formula, symmetry, system, lab value, functional, remark, result
ZnS, R3m, "neutral vacancy on the S sublattice (V_{S}) (site 4 of 4), 32-atom simulation cell, Zn-rich chemical potentials", -, PBEsol, -, formation enthalpy 2.07 eV
HfZrS4, P2/m, -, -, HSE06@PBE, -, theoretical band gap Eg 1.64 eV
Ge2SeS, Pmc21, "two-dimensional structure, 3L", "Ge2SeS (alloy, Pnma): ionisation energy = 5.6 eV (XPS)", HSE06@PBE, doubtful, ionization energy 4.71 eV
TiPtSi, F-43m, "(110) surface, 10.4 Å film", -, SCAN, -, electron affinity 4.19 eV
ZrPtSi2, Pmn21, "Zn substituting for Pt, 1 in 8", -, PBEsol, -, substitution energy E_sub 2.07 eV
In6Al, C2/m, -, -, PBE, -, lattice constant a 11.66 angstrom; b 3.331 angstrom; cell parameter along the c axis 9.406 angstrom; theoretical density 6.510 g/cm³; mean nearest-neighbor separation 3.162 angstrom; β (conventional cell) 91.15 degrees
fct CoPt(110) surface, -, 5.6 Å thick, -, PBEsol, -, E_vac − EF 5.27 eV
ScZnInO4(11-20) surface, R3m, 5.2 Å thick, -, PBE, -, ionization energy 5.40 eV
CoAl6(100) surface, I4/mmm, 4.2 Å thick, -, PBEsol, -, mean nearest-neighbor separation 2.620 angstrom; slab thickness between the outermost nuclei 2.807 angstrom; min. internuclear distance 2.245 angstrom
ReBiO4, Cmcm, "neutral O vacancy (site 1 of 3), 24-atom cell", -, LDA, -, maximum displacement of a host atom from its unrelaxed position 0.315 angstrom
Fe2Si, I4/mmm, "Ge at the Si position (Ge_{Si}), 1-in-9 replacement", -, PBEsol, -, substitution energy E_sub 1.21 eV
HfSeS, C2/m, -, -, PET-MAD-S 1.6+D3(BJ) (machine-learned potential), -, atomic volume 23.9 A^3/atom
Mg2ZnCl6, C2/m, -, -, LDA, -, atomic volume 20.5 A^3/atom
Hf2ZrGeO8, P2/m, "neutral Li interstitial, 24-atom cell, from the pure elements", -, LAK, doubtful: it includes the strain energy of another functional's geometry, formation enthalpy 0.05 eV
InGa3Se4, P3m1, "neutral Se vacancy (site 4 of 4), 32-atom cell, from the pure elements", -, PET-OMat-S+D3(BJ) (machine-learned potential), -, formation enthalpy 3.01 eV
AgIn(11-20) surface, P-6m2, 7.9 Å thick, -, vdW-DF-cx, doubtful: it includes the strain energy of another functional's geometry, surface energy σ 0.76 J m-2
InAl3N4, P3m1, "neutral vacancy on the Al sublattice (V_{Al}) (site 1 of 3), supercell size: 32 atoms", -, PBEsol, "doubtful: the moment doesn't fit the electron count, so bands are partly filled on this k-mesh", net spin magnetization integrated over the cell 1.357 Bohr magnetons; highest spin moment of any atom 0.400 Bohr magnetons
Nb6BiSb, Pm-3, "neutral Bi-on-Nb antisite defect (Bi_{Nb}), supercell size: 32 atoms", -, PBE, -, density of electronic states g(E) within roughly 0.4 eV on either side of the Fermi level 0.618 states/eV per atom
GaAl4AsSb4, P1, "Zn at the Al position (Zn_{Al}) (site 1 of 4), 1-in-12 replacement", -, RPBE, -, theoretical energy gap between occupied and unoccupied states 0.000 eV
Pb2CGe, R3m, "(11-20) surface, 9.9 Å film", -, PBEsol, -, theoretical band gap Eg 0.00 eV
TiSnS4, -, "film with its surfaces parallel to the (110) planes, ca. 8 Å thick, in the ordered crystal's own setting, outermost S sites occupied by Se", -, PBEsol, -, ionization energy 6.07 eV
AgInI4, P2/m, "neutral I vacancy (next to 1 Ag and 2 In), 24-atom cell, from the pure elements", -, PET-OMat-S+D3(BJ) (machine-learned potential), -, formation enthalpy 1.92 eV
litharge (PbO), -, "two-dimensional structure, 4L", "bulk PbO (P4/nmm): smallest direct gap = 2.84 eV (300 K, optical absorption)", HSE06@PBE, -, theoretical Eg^dir 2.929 eV
MgS, P63mc, -, -, PBEsol, -, theoretical largest Eg near the Fermi energy 3.325 eV; theoretical energy gap between occupied and unoccupied states 3.325 eV
VCrH, Cm, "(010) surface, 4.3 Å film", -, PBE, doubtful, slab thickness between the outermost nuclei 2.728 angstrom; min. internuclear distance 1.779 angstrom
Hf4AgCu(100) surface, C2/m, 11.3 Å thick, -, LDA, doubtful: it includes the strain energy of another functional's geometry, surface energy σ 3.18 J m-2
HfZr2Ti3N6, C2/m, "(100) surface, 9.3 Å film", -, PBEsol, -, mean nearest-neighbor separation 2.089 angstrom; slab thickness between the outermost nuclei 7.736 angstrom; min. internuclear distance 2.000 angstrom
BaSr, Pm-3m, "K at the Ba position (K_{Ba}), 1-in-16 replacement", -, r²SCAN, -, density of electronic states g(E) within roughly 0.4 eV on either side of the Fermi level 1.449 states/eV per atom
TiPbS2Se2, P3m1, "Sb at the Pb position (Sb_{Pb}), 1-in-4 replacement", -, r²SCAN+rVV10, doubtful: it includes the strain energy of another functional's geometry, substitution energy E_sub -0.60 eV
NaTiNBr, R3m, "S at the Br position (S_{Br}), dopant: S, 25%", -, PBEsol, -, lattice constant a 3.274 angstrom; cell parameter along the c axis 19.73 angstrom; average nearest-neighbor distance at the 15-coordinate dopant site 3.036 angstrom; change in average atomic volume -3.458 %
TiTa2Si6(001) surface, C222, 19.8 Å thick, -, PBE, -, density of electronic states g(E) within roughly 0.2 eV on either side of the Fermi level 0.505 states/eV per atom
TaS2, -, "neutral vacancy on the S sublattice (V_{S}) in a sheet, supercell size: 36 atoms", -, PBEsol, -, z_max − z_min of the atomic positions 3.186 angstrom; mean outward relaxation of the nearest neighbours around the defect 0.269 angstrom; maximum displacement of a host atom from its unrelaxed position 0.637 angstrom